DFT (r2SCAN) predicts that tetragonal B2 Mg1 Nb5 (space group I4/mcm) has a theoretical Eg of 0.00 eV.
DFT (r2SCAN) gives hexagonal Ba3 Ga1 N3 (space group P63/m) a ρ of 5.43 g cm⁻³, a decomposition energy ΔEd (compound minus competing phases) of -10 meV/atom and a cohesive energy of 4.03 eV per atom.
r2SCAN+rVV10 predicts that tetragonal Ge1 Rb2 Te4 Zn1 (space group I-42m) has a total magnetic moment per atom of 0.00 μB per atom.
r2SCAN+rVV10 gives monoclinic Cu2 Ga2 Se1 Te3 (space group C2) a total magnetic moment per atom of 0.00 μB per atom.
DFT (r2SCAN) predicts that a hexagonal B1 Hf5 Sn3(11-20) slab (space group P63/mcm) has a surface energy of 1.58 J/m².
DFT (r2SCAN) gives Zn2Ti3O8 (space group P4332) a high-frequency dielectric constant ε∞ (r2SCAN) of 4.94.
DFT (r2SCAN) predicts that Cr4Al13Si4 (space group F-43m) has a bulk modulus of 121 GPa.
DFT (r2SCAN) predicts that Sc5Pb3 (space group P63/mcm) (remark: the magnetic order is undecided) has a largest local moment of 0.07 Bohr magnetons, a saturation magnetic polarisation Js of 0.03 T, a Fermi-level spin polarization magnitude of 9 % and a min(E_non-FM) − EFM of 0.0 meV per magnetic atom.
DD-r2SCANH predicts that NaAlO2 (space group Pna21) has a difference between the lowest direct and fundamental band gaps (E_dir − Eg) in DD-r2SCANH of 0.06 eV.
DFT (r2SCAN) gives trigonal Cu2 Gd1 Li1 Sb2 (space group P-3m1) a cell volume per atom of 19.8 Å³ per atom.
DFT (r2SCAN) gives tetragonal Mn1 Pt4 Zn3 (space group I4/mmm) a formation energy of -0.66 eV per atom.
r2SCAN+rVV10 gives hexagonal Br2 Cs1 Hg1 N1 O3 (space group P63/mmc) (remark: or more) a largest principal effective mass of holes of 50 m0.
DFT (r2SCAN) gives cubic Au1 Ga1 Zn1 (space group F-43m) a ρ of 10.01 g cm⁻³, a decomposition energy ΔEd (compound minus competing phases) of -2 meV/atom, a cohesive energy of 2.77 eV per atom and a density of states at the Fermi level of 0.32 per eV per atom.
hybrid DFT (HSE06) predicts that orthorhombic S2 Sc2 Se1 (space group Fddd) has a theoretical Eg of 1.53 eV.
DFT (r2SCAN) predicts that an orthorhombic Ca3 Pt2 Si2(100) slab (space group Pbcm) has a surface energy of 0.99 J/m².
DFT (r2SCAN) gives cubic Li1 Pd2 Sn1 (space group Fm-3m) a cell volume per atom of 15.6 Å³ per atom. Experimentally, it has a volume of 15.36 Å³/atom (diffraction).